Computed values

crystal & space group & case & method & remark & result & experimental value \\
\hline
SrMg₂Hg₂ & I4/mmm & +0.8% (100) biaxial strain & DFT-PBEsol & - & electronic density of states near the Fermi level (within about 0.2 eV) 0.544 states/eV per atom & - \\
RbMnSb & P4/nmm & using the RbMnAs cell parameters & DFT (LDA) & doubtful: it relaxed to a cell whose proportions differ from the given one's by over 8% & electronic density of states near the Fermi level (within about 0.2 eV) 0.633 states/eV per atom; highest spin magnetic moment among all atomic sites 2.516 μ_B; spin-orbit-induced magnetic anisotropy energy (positive for an easy axis) 0.283 meV atom⁻¹; Ku 1.622 MJ/m³; local orbital moment on the most magnetic species 0.040 μ_B & unstrained RbMnSb (P4/nmm): ordered moment 4.22 μB (for Mn, at 9.9 K, by neutron diffraction) \\
V2Co3Ni & C2 & - & SOGGA11 & - & electronic density of states near the Fermi level (within about 0.2 eV) 1.515 states/eV per atom; electron spin polarization in an energy window around EF -31.73 %; highest spin magnetic moment among all atomic sites 0.883 μ_B & - \\
Ga₂SeTe₂ & R3m & - & rev-vdW-DF2 & - & electronic density of states near the Fermi level (within about 0.2 eV) 0.408 states/eV per atom & - \\
VMo₂S₄ & C2/m & - & SCAN & - & electronic density of states near the Fermi level (within about 0.2 eV) 0.324 states/eV per atom; electron spin polarization in an energy window around EF 23.72 %; highest spin magnetic moment among all atomic sites 2.268 μ_B & - \\
WReSeS₃ & - & sheet, +2% uniaxial strain along the shortest lattice vector, other dimensions fixed & DFT-r2SCAN & - & electronic density of states near the Fermi level (within about 0.2 eV) 0.539 states/eV per atom; E(ε) − E(0) 2.153 meV atom⁻¹; uniaxial stress (tension positive) 0.869 N/m & - \\
V6WFe & Amm2 & -0.5% biaxial strain in the (001) plane & HISS & - & electronic density of states near the Fermi level (within about 0.2 eV) 0.628 states/eV per atom; E(ε) − E(0) 0.610 meV atom⁻¹; mean in-plane stress (negative in compression) -1.604 GPa & - \\
Ta₄Mo₃ & I4/mmm & -2% strain applied along the [100] axis & DFT-PBEsol & - & electronic density of states near the Fermi level (within about 0.2 eV) 0.760 states/eV per atom; E(ε) − E(0) 5.402 meV atom⁻¹; σ (uniaxial, tension positive) -5.654 GPa & - \\
TaNb₃Mo₃Al & R3 & - & DFT-HSE06 & - & electronic density of states near the Fermi level (within about 0.2 eV) 0.467 states/eV per atom & - \\
Sc₃CoAg₂ & P4/mmm & +1.5% (001) biaxial strain & LAK & - & electronic density of states near the Fermi level (within about 0.2 eV) 0.580 states/eV per atom; electron spin polarization in an energy window around EF 13.69 %; highest spin magnetic moment among all atomic sites 1.489 μ_B & - \\
Ta₂CoAg & Pmm2 & - & optB88-vdW & - & electronic density of states near the Fermi level (within about 0.2 eV) 1.065 states/eV per atom; ⟨vF⟩ 2.600 10⁵ m/s; electron spin polarization in an energy window around EF -0.88 %; highest spin magnetic moment among all atomic sites 0.066 μ_B & - \\
Tl2Sc2As2O & I4/mmm & - & DFT (LDA) & - & electronic density of states near the Fermi level (within about 0.2 eV) 0.168 states/eV per atom & - \\
FeNi3S4 & P-43m & +3% biaxial strain in the (001) plane, other dimensions held & DFT (LDA) & - & electronic density of states near the Fermi level (within about 0.2 eV) 0.605 states/eV per atom; electron spin polarization in an energy window around EF 40.46 %; highest spin magnetic moment among all atomic sites 0.824 μ_B & - \\
LuCoGa5 & P4/mmm & - & PBEsol+SOC & - & electronic density of states near the Fermi level (within about 0.2 eV) 0.272 states/eV per atom & - \\
ZrTl6 & Fm-3m & on the lattice of ZrIn6 & DFT-PBEsol & doubtful & electronic density of states near the Fermi level (within about 0.2 eV) 0.438 states/eV per atom & - \\
ordered In₀.₅Ga₀.₅As₀.₂₅Sb₀.₇₅ & R-3m & -2.25% strain applied along the [0001] axis & DFT-PBEsol & doubtful & electronic density of states near the Fermi level (within about 0.2 eV) 0.585 states/eV per atom & - \\
Y4CoCuS2 & Amm2 & - & TM & - & electronic density of states near the Fermi level (within about 0.2 eV) 0.656 states/eV per atom & - \\
D022 NbAl₃ & I4/mmm & +1% (110) biaxial strain & HISS & - & electronic density of states near the Fermi level (within about 0.2 eV) 0.117 states/eV per atom; E(ε) − E(0) 3.533 meV atom⁻¹; mean in-plane stress (negative in compression) 3.543 GPa & - \\
V₃BC₃ & Imm2 & - & DFT-PBEsol & - & electronic density of states near the Fermi level (within about 0.2 eV) 0.640 states/eV per atom & - \\
TaPtSe₄ & P2/m & - & DFT (LDA) & - & electronic density of states near the Fermi level (within about 0.2 eV) 0.541 states/eV per atom & - \\
CoPdSi & P4/nmm & - & DFT (LDA) & - & electronic density of states near the Fermi level (within about 0.2 eV) 0.727 states/eV per atom & - \\
ordered Sr₀.₂₅Ca₀.₇₅Cu & P3m1 & - & DFT-r2SCAN & - & electronic density of states near the Fermi level (within about 0.2 eV) 0.519 states/eV per atom & - \\
Mg₂HfAl & P4/mmm & - & DFT (LDA) & - & electronic density of states near the Fermi level (within about 0.2 eV) 0.438 states/eV per atom; ⟨vF⟩ 5.260 10⁵ m/s & - \\
FeSn & P6/mmm & using the FeGe cell parameters & TM & - & electronic density of states near the Fermi level (within about 0.2 eV) 0.710 states/eV per atom; electron spin polarization in an energy window around EF -57.69 %; highest spin magnetic moment among all atomic sites 1.326 μ_B & unstrained FeSn (hexagonal, P6/mmm): ordered moment 1.5 μB (for Fe, neutron diffraction) \\